Calculated properties

| crystal | symmetry | case | functional | remark | result | experiment |
|---|---|---|---|---|---|---|
| cubic KNbO3 | - | uniaxial strain ∥ [001]: +1% | r2SCAN meta-GGA | - | median photon energy of the optical transitions 5.448 eV; energy difference ΔE with respect to the unstrained lattice 1.406 meV atom⁻¹; σ (uniaxial, tension positive) 3.780 GPa | - |
| MgMnSe2 | P-4m2, No. 115 | - | LMBJ | - | net spin moment 1.25 μB/atom | - |
| Nb8Ni3Pd | C2/m, No. 12 | - | HSE06 hybrid DFT | - | E_form -0.12 eV/atom | - |
| TaGeW2Si2 | Amm2, No. 38 | - | r2SCAN meta-GGA | - | length of lattice vector a 3.351 angstrom; lattice parameter b 4.292 angstrom; lattice parameter c 12.54 angstrom; mass per unit volume 12.48 g/cm^3; nearest-neighbor distance averaged over all atoms 2.576 angstrom; shortest Ge–neighbor distance in the first coordination shell 2.636 angstrom | - |
| C10H4F2O2S | Pnma | at 6 GPa | rVV10 | - | volume 9.1 A^3/atom | C10H4F2O2S (Pnma) at ambient pressure: volume 11.22 Å³/atom (120 K, diffraction) |
| Ba3Lu2S6 | I4/mmm, No. 139 | - | DFT (PBEsol) | - | E_form -2.08 eV/atom | - |
| BaFePtO6 | P-31c, No. 163 | - | PBEsol+DMFT | - | maximum PM-phase persistent d-shell moment 2.627 μ_B; max. d-shell μ_inst 2.958 μ_B | - |
| GdNi4Ga2Al | R-3m, No. 166 | - | DFT (PBEsol) | - | E_form -0.52 eV/atom | - |
| Mn5B2 | C2/c, No. 15 | +3% [010] uniaxial strain, lateral dimensions fixed | HSE06 hybrid DFT | - | calculated band gap Eg 0.00 eV | - |
| CuO | P4_2/mmc, No. 131 | +2.25% (110) biaxial strain | r²SCAN-L | - | calculated band gap Eg 0.00 eV | - |
| PdCu8 | I4/mmm, No. 139 | uniaxial strain ∥ [001]: +2.4% | r2SCAN meta-GGA | - | volume 12.0 A^3/atom | - |
| NiPdSe2 | Pnnm, No. 58 | - | MS-B86bl | - | density of states within about 0.2 eV of the Fermi energy 0.510 states/eV per atom | - |
| Sn5Ge3O8 | P4mm, No. 99 | +1.5% (001) biaxial strain | DFT-LDA | - | calculated lowest direct band-gap energy E_dir 0.696 eV | - |
| Pt3Ge | P6_3/mmc, No. 194 | - | HSE06 hybrid DFT | - | volume 15.1 A^3/atom | - |
| BaCaCuZn4Ge3 | P-4m2, No. 115 | -3% (001) biaxial strain | HSE06 hybrid DFT | - | calculated band gap Eg 0.00 eV | - |
| InSH | Pm, No. 6 | - | HSE06+D3(BJ) | - | calculated lowest direct band-gap energy E_dir 2.639 eV | - |
| RbSbF4 | C2, No. 5 | - | HSE06 hybrid DFT | - | calculated band gap Eg 5.71 eV | - |
| Nb6AlGaC2 | Amm2, No. 38 | - | PET-OMat-S (machine-learned potential) | - | volume 15.2 A^3/atom | - |
| BaPtGe | P2_13, No. 198 | - | DFT (PBEsol) | - | volume 25.4 A^3/atom | volume 25.59 Å³/atom (diffraction) |
| MnFe3In4 | P4/mmm, No. 123 | - | DFT-LDA | doubtful: it relaxed to a cell whose proportions differ from the given one's by over 8% | stiffness matrix element C13 98.18 GPa; stiffness matrix element C33 100.2 GPa; stiffness matrix element C44 99.84 GPa; highest spin moment of any atom 2.688 μ_B; MAE per atom (> 0 for easy axis) -0.008 meV atom⁻¹; Ku -0.083 MJ/m³ | - |
| In2AsSb2P5 | I-4m2 | - | DFT (PBEsol) | without LO-TO splitting | maximum zone-center phonon frequency (no LO-TO splitting) 313 cm^-1 | - |
| SrMgSn2Se4 | Cmmm, No. 65 | +3% (100) biaxial strain | r²SCAN-L | - | volume 27.5 A^3/atom | - |
| Ba4SiCl4 | C2/m, No. 12 | - | PET-MAD-S 1.6 (machine-learned potential) | - | lowest Γ-point phonon frequency excluding acoustic modes (imaginary reported as negative) 41.86 cm^-1 | - |
| thortveitite-type Sc2Ge2O7 | - | - | SevenNet-0 (machine-learned potential) | - | E_form -2.59 eV/atom | - |
| Nb5MoSn2 | P-4m2, No. 115 | -3% (001) biaxial strain | DFT (PBEsol) | - | density of states within about 0.2 eV of the Fermi energy 0.856 states/eV per atom; energy difference ΔE with respect to the unstrained lattice 39.50 meV atom⁻¹; direction-averaged in-plane stress σip (positive for tension) -12.47 GPa | - |
| ScTaO4 | P2_1, No. 4 | shear strain of +4.5% between the [100] and [010] directions | r2SCAN meta-GGA | - | average electron effective mass 2.31 m_0 | - |
| SrCaO4 | C2, No. 5 | - | mBJ | - | average electron effective mass 1.32 m_0 | - |
| AgIn5 | Cmmm, No. 65 | - | SCAN+rVV10 | doubtful: it includes the strain energy of another functional's geometry | E_form 0.04 eV/atom | - |
| MgLi2SiTe4 | I-42m, No. 121 | - | TASK | - | average electron effective mass 0.50 m_0 | - |
| Sr2LiAgIn4Si2 | Amm2, No. 38 | - | PET-OMat-S (machine-learned potential) | - | G_Hill 23.02 GPa; polycrystalline Young's modulus (Hill) 58.48 GPa; Voigt-Reuss-Hill Poisson ratio ν_VRH 0.270; longitudinal sound speed in the polycrystalline material 3.669 km s⁻¹; transverse sound velocity vt of the polycrystalline aggregate 2.058 km s⁻¹; Debye characteristic temperature from elastic data 234.4 K | - |
| GeS2 | I-42d, No. 122 | -1% (100) biaxial strain | r2SCAN meta-GGA | - | average electron effective mass 0.90 m_0 | - |
| BaSrAu3 | Amm2, No. 38 | at 2 gigapascals | r2SCAN meta-GGA | - | density of states within about 0.2 eV of the Fermi energy 0.406 states/eV per atom | - |